Benchmark for TaPtSi (Pnma)

Debye temperature
- expt.: 318 K (polycrystal, calorimetric, low-temperature specific heat)
- calculated, r2SCAN: 317.8 K
- calculated, PET-OMat-S (machine-learned potential): 323.4 K
- calculated, PET-OMAD-S (machine-learned potential): 292.7 K
- calculated, PBEsol: 320.2 K